First-principles data

triclinic Y4SeS5 (space group No. 2); r2SCAN; mean distance from S to its 4 nearest neighbours 2.741 Å
InVO4 (space group F-43m); HSE06; volume 26 Å³/atom [measured: InVO4 (Cmcm): volume = 13.53 Å³/atom (diffraction)]
hexagonal LuVN2 (space group No. 194), at the lattice parameters of LuNbN2; HISS; calculated band gap 0.6 eV
tetragonal CaAgCuSi2 (space group No. 119), at 6 GPa; AM05; density of states within about 0.2 eV of the Fermi level 0.266 states/eV per atom